Calculated properties

tetragonal Pb2ZrTiO6 (P4mm), P4mm ordered phase, 33% dissimilar pairs by r2SCANh (remark: doubtful: it includes the strain energy of another functional's geometry) => energy relative to the I4mm order 2.329 meV/atom
cubic perovskite PbHfO3 by PBEsol => volume 13.9 Å³/atom [measured: PbHfO3 (Pbam): volume 13.97 Å³/atom (diffraction)]
tetragonal NbNO (I4_1md) by PBE => lattice constant a 3.933 Å, lattice constant c 10.38 Å, density 5.085 g/cm³, mean distance to the nearest neighbour 1.939 Å, shortest distance from O to its first shell of neighbours 1.971 Å, longest distance from O to its first shell of neighbours 1.971 Å
Pb4SSeTe2 (P3m1), on the lattice of Hg4SSeTe2 by PBE => theoretical band gap 0.19 eV
hexagonal CdS (P6_3/mmc), +2% strain along [11-20], no Poisson relaxation by HSE06@PBE => theoretical band gap 1.53 eV [measured: unstrained CdS (greenockite, P63mc): band gap 2.4 eV]
tetragonal ZrTiO4 (I-4m2) by PBE (remark: without LO-TO splitting) => highest zone-center phonon 635 cm-1 [measured: ZrTiO4 (alloy, Pbcn): highest zone-centre phonon 799 cm⁻¹ (Raman spectroscopy)]
monoclinic NiCu5 (C2/m), -1% equibiaxial strain in (001) by LDA => density of states within about 0.2 eV of the Fermi level 0.391 states/eV per atom, energy relative to the unstrained cell 2.811 meV/atom, mean in-plane stress, positive in tension -3.974 GPa
CsCl-type CsH (Pm-3m), +0.75% shear strain between [110] and [001] by PBE (remark: without LO-TO splitting) => highest zone-center phonon 295 cm-1
orthorhombic ZrTi7N4 (Amm2) by PET-MAD-S 1.6 (machine-learned potential) => bulk modulus 195 GPa
tetragonal Sm2NiAlO6 (P4/mmm), under an applied pressure of 4.5 GPa by PBE => density of states within about 0.2 eV of the Fermi level 1.326 states/eV per atom, spin polarisation near the Fermi level 93.23 %, largest spin moment on one atom 5.096 μB
orthorhombic WHfO4 (Pmn2_1) by PBE => volume 12.2 Å³/atom
ScInTe3 (P3m1) by LDA => theoretical smallest direct gap 0.454 eV
orthorhombic CoFe (Cmmm), +1.5% uniaxial deformation along [100] by MEAM (force field) => volume 11.4 Å³/atom [measured: unstrained CoFe (Pm-3m): volume 11.66 Å³/atom (diffraction)]
orthorhombic InAlAsSb (Pmm2), +3.6% strain along [001], no Poisson relaxation by PBEsol => lowest optical phonon at the zone centre (negative if imaginary) 57.43 cm⁻¹
rhombohedral CdZnSeTe (R3m), +1% uniaxial deformation along [1-100] by Stillinger-Weber (force field) => energy relative to the unstrained cell 0.581 meV/atom, uniaxial stress, positive in tension 0.669 GPa
tetragonal CoNiZnSn (P4mm), -2.4% equibiaxial strain in (001) by PBE => strain normal to the (001) plane 3.150 %